DFT results

compound, symmetry, system, method, result, measured
rhombohedral NiSnSb, "R-3m, rhombohedral", -, DFT-PBEsol, bulk modulus 96 GPa, -
γ-Si3N4, "Fd-3m, cubic", +0.8% uniaxial strain along [001], MS0, calculated band gap 4.08 eV, "unstrained Si3N4 (Fd-3m): band gap 4.85 eV (powder, soft X-ray emission and absorption)"